DFT results

[BLYP] SrNiSnGe2 (space group I4mm): volume = 23 Å³/atom
[PBEsol] SrSiN2 (space group I-42d): volume = 13 Å³/atom [experiment: SrSiN2 (P21/c): volume 13.71 Å³/atom (150 K, diffraction)]
[r2SCAN] TiSnS4 (space group I-4): volume = 27 Å³/atom
[PBEsol] TaNbC2 (space group Pmmn): volume = 11 Å³/atom
[HSE06] Zn3Cu (space group #194): volume = 14 Å³/atom
[PBEsol] CsCl-type RhIn, ε_biax = +1.6% in the (110) plane: volume = 16 Å³/atom [experiment: unstrained RhIn (Pm-3m): volume 16.32 Å³/atom (diffraction)]
[r2SCAN] TiAlN2 (space group I41/amd): volume = 9 Å³/atom
[PBEsol] K3NaN4I2 (space group Cm): volume = 26 Å³/atom
[TM] AlBP2 (space group #156), at p = 1.5 GPa: volume = 15 Å³/atom
[PET-OMat-S (machine-learned potential)] TiAl3 (space group P63/mmc): volume = 16 Å³/atom
[HSE06] yttrium diselenide (YSe2) (space group #12): volume = 26 Å³/atom
[PBEsol] AlGe3C3N (space group #6): volume = 12 Å³/atom